| Crystal | Symmetry | System | Method | Remark | Total magnetic moment per atom [Bohr magnetons per atom] | experiment |
|---|---|---|---|---|---|---|
| Cs2MoOCl5 | I4mm | - | DFT-r2SCAN | - | 0.1 | - |
| CoPd3 | Cmmm | - | PBEsol+SOC | - | 0.8 | CoPd3 (alloy, Fm-3m): saturation moment per atom = 0.85 μB (magnetic induction) |
| Sr2LuFeO6 | Fm-3m | +2% biaxial strain in the (001) plane | DFT-HSE06 | not the ground state | 0.3 | - |
| Ta3Co7MoAl | P3m1 | - | DFT-r2SCAN | doubtful | 0.1 | - |
| ZrCrSi4C6 | Pmm2 | uniaxial strain ∥ [001]: -3% | DFT (LDA) | - | 0.1 | - |
| Zr2VS4Se2 | P3m1 | - | optPBE-vdW | - | 0.1 | - |
| VSnO4 | Pmn2_1 | - | HISS | - | 0.2 | - |
| SrMnIrAs2 | F222 | uniaxial strain ∥ [001]: +1.6% | DFT-r2SCAN | - | 0.0 | - |
| NpIr2Si2 | P4/nmm | uniaxial strain ∥ [001]: +2.25% | vdW-DF-cx | not the ground state | 0.7 | - |
| MnAl3 | P4_2/mnm | -0.8% isotropic strain within the (001) plane | DFT-PBEsol | - | 0.2 | - |
| MnRuRhGe | F-43m | -3% isotropic strain within the (001) plane | rMS-RPBEl | - | 1.0 | - |
| Ba2FeF6 | I4/mmm | ferromagnetic (110) planes stacked antiferromagnetically | DFT-r2SCAN | - | 0.0 | - |
| MoIr3Co2 | P-6m2 | lattice parameters set to MoCu3Co2 values | DFT-r2SCAN | - | 0.7 | - |
| Cu2Sb-type MnAlGe | P4/nmm | +1% uniaxial strain along [100] | rev-vdW-DF2+SOC | - | 0.6 | MnAlGe (P4/nmm): net moment = 0.567 μB/atom (extrapolated to 0 K, by magnetisation measurements, on a single crystal) |
| Fe3RhPt2 | P3m1 | - | DFT-r2SCAN | - | 1.7 | - |
| Mg2Y2MnS6 | C2/m | lattice parameters set to Mg2Sc2MnS6 values | DFT-r2SCAN | - | 0.5 | - |
| ScMn2B6 | Immm | spins alternating (110) planes | MS1 | - | 0.0 | - |
| ErCoC | P4_2/mmc | uniaxial strain ∥ [100]: -0.8% | DFT-r2SCAN | - | 1.3 | - |
| RuAg3Co2 | P3m1 | lattice parameters set to RuNi3Co2 values | rSCAN | doubtful | 0.1 | - |
| Sc3MnPd4 | P4/mmm | - | MS-PBEl | - | 0.4 | - |
| Y2Ni3MnGe4 | P-4m2 | -2.4% isotropic strain within the (001) plane | v2-sregTM | - | 0.3 | - |
| Co7Ga3 | C2/m | - | DFT-PBEsol | - | 0.8 | - |
| TiMn2S6 | P-3m1 | - | DFT-HSE06 | - | 0.7 | - |
| bcc iron | Im-3m | -2.4% uniaxial deformation along [111], cell otherwise fixed | MVS | - | 2.6 | unstrained Fe (Im-3m): saturation moment per atom = 2.22 μB (from saturation magnetisation) |